Simulation summary

r²SCAN predicts that Hf6BSb2 in P-62m, hexagonal has a free-carrier plasma energy without interband screening of 2.42 eV, a minimum Drude plasma frequency over polarization directions of 1.18 eV, a lowest plasmon energy ħω_pl of 18.02 eV, a fraction of incident sunlight absorbed by an opaque specimen of 46 %, a T_lum (film thickness 10 nm) of 21 % and a width of the energy range where the principal components of Re ε differ in sign of 0.16 eV.
r2SCAN+rVV10 gives 2H-vanadium diselenide a bulk elastic modulus of 42 GPa. In the lab, VSe2 (1T trigonal, P-3m1) shows a bulk modulus of 46.5 GPa (300 K, high-pressure powder x-ray diffraction).